{"compound": "ClGaS", "space_group": "Amm2", "system": "+1.5% biaxial strain parallel to (001)", "method": "PET-OMAD-S+D3(BJ) (machine-learned potential)", "remark": "doubtful: it relaxed to a cell whose proportions differ from the given one's by over 8%", "energy relative to the unstrained cell [meV/atom]": 2.566, "mean in-plane stress, positive in tension [GPa]": 1.137}
{"compound": "RuCo2GeSi2", "space_group": "Amm2", "system": "+1% uniaxial strain along [001]", "method": "GGA-PBEsol", "remark": "doubtful: the average over energy may be far from the value at the Fermi level itself, and can even change the other way", "density of states within about 0.2 eV of the Fermi level [states/eV per atom]": 0.604}
{"compound": "Co3Ni", "space_group": "I4/mmm", "system": "P = 2 GPa", "method": "r²SCAN", "density of states within about 0.2 eV of the Fermi level [states/eV per atom]": 0.741, "mean Fermi velocity [10⁵ m/s]": 3.887, "spin polarisation near the Fermi level [%]": -65.60, "largest spin moment on one atom [μB]": 1.930}
{"compound": "niobium monoxide (NbO)", "space_group": "Pm-3m", "system": "+0.75% strain applied along the [111] axis", "method": "PET-OMAD-S (machine-learned potential)", "volume [Å³ per atom]": 12, "observed": "unstrained NbO (Pm-3m): volume = 12.44 Å³/atom (diffraction)"}
{"compound": "Pd2SbSc", "space_group": "Immm", "method": "r²SCAN", "energy of formation [eV per atom]": -0.9}
{"compound": "Ba2Na2O2S4U", "space_group": "P-1", "system": "+4.5% biaxial strain parallel to (001)", "method": "r²SCAN", "theoretical smallest direct gap [eV]": 1.504}
{"compound": "Sc6Se5", "space_group": "C2/m", "method": "PET-MAD-S 1.6 (machine-learned potential)", "remark": "without LO-TO splitting", "top optical phonon [cm⁻¹]": 264}
{"compound": "CuO8Zn7", "space_group": "P4/mmm", "system": "-2% biaxial strain parallel to (110)", "method": "r²SCAN", "volume [Å³ per atom]": 9}
{"compound": "ZrNi2Si2", "space_group": "I4/mmm", "system": "+2% biaxial strain in the (100) plane, other dimensions held", "method": "r²SCAN", "density of states within about 0.2 eV of the Fermi level [states/eV per atom]": 0.577, "energy relative to the unstrained cell [meV/atom]": 14.02, "mean in-plane stress, positive in tension [GPa]": 7.866}
{"compound": "Au4Cu5Ti", "space_group": "C2/m", "method": "SevenNet-0 (machine-learned potential)", "volume [Å³ per atom]": 15}
{"compound": "C4H5BrN2O", "space_group": "P-1", "method": "rVV10", "volume [Å³ per atom]": 11, "observed": "volume = 11.53 Å³/atom (293 K, diffraction)"}
{"compound": "W2Ir3Co3", "space_group": "P-6m2", "method": "r²SCAN", "energy of formation [eV per atom]": -0.2}
{"compound": "Hf2PtS2Se4", "space_group": "Cm", "method": "LAK", "mean electron mass [electron masses]": 1.43}
{"compound": "AgHg2InS4", "space_group": "Cm", "method": "HSE", "remark": "doubtful: it includes the strain energy of another functional's geometry", "energy of formation [eV per atom]": -0.4}
{"compound": "ScMn3Pt12", "space_group": "P4/mmm", "method": "GGA-PBEsol", "energy of formation [eV per atom]": -0.5}
{"compound": "ordered ScSe0.2S0.8", "space_group": "Immm", "system": "-0.5% strain applied along the [100] axis", "method": "HSEsol", "theoretical band gap [eV]": 0.0}
{"compound": "AlGaSe3", "space_group": "Pmm2", "method": "r²SCAN", "volume [Å³ per atom]": 25}
{"compound": "PdPtSeTe3", "space_group": "P3m1", "method": "GGA-PBEsol", "lowest optical phonon at the zone centre (negative if imaginary) [cm⁻¹]": 43.08}
{"compound": "Co2Pt", "space_group": "Cmcm", "system": "-1.2% uniaxial strain along [100]", "method": "r2SCAN+rVV10", "density of states within about 0.2 eV of the Fermi level [states/eV per atom]": 0.603, "spin polarisation near the Fermi level [%]": -57.29, "largest spin moment on one atom [μB]": 2.014, "orbital moment of the most magnetic element [μB]": 0.049, "energy relative to the unstrained cell [meV/atom]": 1.053, "uniaxial stress, positive in tension [GPa]": -2.123}
{"compound": "Cu4La3LuSn2", "space_group": "Amm2", "method": "PET-OMat-S (machine-learned potential)", "remark": "without LO-TO splitting", "top optical phonon [cm⁻¹]": 200}
{"compound": "rhodium silicide (RhSi)", "space_group": "C2/m", "method": "mBEEF", "density of states within about 0.2 eV of the Fermi level [states/eV per atom]": 0.196, "mean Fermi velocity [10⁵ m/s]": 4.299}
{"compound": "Zr2TiSn2Se10", "space_group": "P3m1", "system": "-2.4% uniaxial strain along [1-100], other dimensions held", "method": "HSE06+D3", "theoretical band gap [eV]": 0.7}
{"compound": "Sc6CuTeSe", "space_group": "P-62m", "method": "r²SCAN", "theoretical band gap [eV]": 0.0}
{"compound": "ClScSe", "space_group": "Pmmn", "method": "PET-OMAD-S+D3(BJ) (machine-learned potential)", "lowest optical phonon at the zone centre (negative if imaginary) [cm⁻¹]": 81.61}